Calculated properties

SevenNet-l3i5 (machine-learned potential) gives the Ta-Ru-Ni-Al compound Ta4Ru2NiAl9 (P4mm, #99) ((001) biaxial strain, ε = -3%) a volume of 15.0 Å³/atom.
Experiment gives Rb2O (Fm-3m) a volume of 25.52 Å³/atom (diffraction). MACE-MPA-0 (machine-learned potential) predicts that antifluorite rubidium oxide has a volume of 26.5 Å³/atom.